r2SCANh predicts that Ag14 Ga7 In6 O28 Rh1 (P-3) has a calculated E_gap of 1.55 eV. hybrid DFT (HSE06) predicts that Cs1 Ge1 Rh1 S3 Se1 (R-3) has a calculated E_gap of 2.11 eV. DFT (r2SCAN) predicts that Fe3 Si2 V3 (R-3m) has a calculated E_gap of 0.00 eV. HSE06+D3 gives As1 Mo1 Sb1 Te2 (P3m1) a calculated E_gap of 0.00 eV. hybrid DFT (HSE06) predicts that Ba38 O39 (I4/m) has a calculated E_gap of 0.00 eV. r2SCAN+rVV10 predicts that Ga1 In1 S2 Se1 (P-3m1) has a calculated E_gap of 1.41 eV. Experiment gives MgGeO3 (Pbca) an optical gap of 5.68 eV (polycrystal, 295 K, diffuse reflectance). hybrid DFT (HSE06) gives ilmenite-type magnesium metagermanate a calculated E_gap of 6.01 eV. In experiments on GeAs (C2/m), the band gap is 0.8 eV (monoclinic layered, single crystal, 77 K, scanning tunnelling spectroscopy). DFT (r2SCAN) gives GeAs (C2/m) a calculated E_gap of 1.13 eV. hybrid DFT (HSE06) gives Ag15 Ge8 Mg8 Se32 Tl1 (P-4) a calculated E_gap of 0.96 eV. DFT (r2SCAN) gives Ge1 O18 Ta2 Zr6 (C2/c) a calculated E_gap of 2.83 eV. hybrid DFT (HSE06) predicts that Gd4 O12 Si3 (I-43d) has a calculated E_gap of 6.07 eV. hybrid DFT (HSE06) gives Ag1 Ge1 Li1 O4 Zn1 (Pc) a calculated E_gap of 2.63 eV.